{"compound": "FeO3V", "space_group": "R3c", "method": "DFT-HSE06", "volume [Å³ per atom]": 10.2}
{"compound": "BeMg3Se4", "space_group": "P-43m", "method": "PET-OMAD-S (machine-learned potential)", "volume [Å³ per atom]": 23.5}
{"compound": "C4HfNb3", "space_group": "Cmmm", "method": "DFT-r2SCAN", "volume [Å³ per atom]": 11.5}
{"compound": "kesterite Ag2S4SiZn", "system": "-0.8% uniaxial strain along [110]", "method": "DFT-r2SCAN", "volume [Å³ per atom]": 20.7}
{"compound": "Mg5O6Zn", "space_group": "P-6m2", "system": "+1% biaxial strain in the (11-20) plane", "method": "DFT-PBEsol", "volume [Å³ per atom]": 11.2}
{"compound": "Ga2Pd", "space_group": "I4/mcm", "method": "DFT-PBEsol", "volume [Å³ per atom]": 16.1}
{"compound": "LaPd2Al", "space_group": "R-3m", "method": "optB88-vdW", "volume [Å³ per atom]": 21.2}
{"compound": "AlCl3", "space_group": "R-3", "system": "at 6 GPa", "method": "r²SCAN+D3(BJ)", "volume [Å³ per atom]": 18.8, "observed": "AlCl3 (C2/m) at ambient pressure: volume 22.09 Å³/atom (diffraction)"}
{"compound": "Mg2PbSe4Sn", "space_group": "Pmm2", "method": "DFT-HSE06", "volume [Å³ per atom]": 24.7}
{"compound": "Rb2LiTeH", "space_group": "P4/mmm", "method": "DFT-HSE06", "volume [Å³ per atom]": 30.3}
{"compound": "BiIn2Sb", "space_group": "P4mm", "method": "BEEF-vdW", "volume [Å³ per atom]": 31.6}
{"compound": "AgAsS4Zn", "space_group": "I-4", "method": "DFT-r2SCAN", "volume [Å³ per atom]": 21.8}
{"compound": "L12 Al3Y", "method": "DFT (LDA)", "volume [Å³ per atom]": 18.3}
{"compound": "As2Ca2SSr2", "space_group": "I4/mmm", "method": "r²SCAN-L", "volume [Å³ per atom]": 29.9}
{"compound": "Ag3FO4S", "space_group": "P-43m", "system": "-2% uniaxial strain along [110]", "method": "DFT-HSE06", "volume [Å³ per atom]": 14.3}
{"compound": "Zn3CdSeS2Te", "space_group": "Cm", "method": "PET-OMat-S (machine-learned potential)", "volume [Å³ per atom]": 24.8}
{"compound": "Sc2AsSe", "space_group": "P63/mmc", "method": "DFT-PBEsol", "volume [Å³ per atom]": 19.9}
{"compound": "ordered In0.2Al0.8Sb0.2As0.8", "space_group": "Imm2", "method": "PET-OMat-S (machine-learned potential)", "volume [Å³ per atom]": 25.9}
{"compound": "Co6GaIn2Sc3", "space_group": "C2/m", "method": "HISS+SOC", "volume [Å³ per atom]": 13.8}
{"compound": "YWN3", "space_group": "R3c", "system": "-2% uniaxial strain along [11-20]", "method": "rev-vdW-DF2", "volume [Å³ per atom]": 12.1}
{"compound": "CoGe4Hf2TiV4", "space_group": "Amm2", "system": "at 5 GPa", "method": "DFT-PBEsol", "volume [Å³ per atom]": 14.7}
{"compound": "ordered CaHf0.5Zr0.5Sb0.5P1.5", "space_group": "Pm", "system": "at 4 GPa", "method": "SCAN+rVV10", "volume [Å³ per atom]": 21.4}
{"compound": "CsRbHCl", "space_group": "R3m", "system": "+1.6% biaxial strain in the (0001) plane", "method": "DFT-PBEsol", "volume [Å³ per atom]": 34.0}
{"compound": "Ag4AuIn", "space_group": "Pm", "method": "DFT-HSE06", "volume [Å³ per atom]": 18.4}
{"compound": "Pb4O2F2IBr", "space_group": "Cmm2", "method": "DFT-HSE06", "volume [Å³ per atom]": 23.5}
{"compound": "Ba2SnPbO6", "space_group": "C2/m", "method": "DFT-HSE06", "volume [Å³ per atom]": 14.8}
{"compound": "ordered CdS0.2Se0.6Te0.2", "space_group": "R3m", "method": "DFT-HSE06", "volume [Å³ per atom]": 29.4}
{"compound": "Hf3N3Ta", "space_group": "R3m", "method": "HSEsol", "volume [Å³ per atom]": 12.6}
{"compound": "LiSrAs", "space_group": "P-6m2", "method": "PET-OMat-S (machine-learned potential)", "volume [Å³ per atom]": 24.5, "observed": "LiSrAs (Pnma): volume 23.13 Å³/atom (295 K, diffraction)"}
{"compound": "CuGa5Hf", "space_group": "P4/mmm", "method": "r²SCAN+rVV10", "volume [Å³ per atom]": 16.4}
{"compound": "Cu4FeS4", "space_group": "I-42m", "system": "+2% uniaxial strain along [001]", "method": "HISS", "volume [Å³ per atom]": 17.2}
{"compound": "Cd4S3Te", "space_group": "Cm", "system": "-0.5% uniaxial strain along [100]", "method": "Stillinger-Weber (force field)", "volume [Å³ per atom]": 26.9}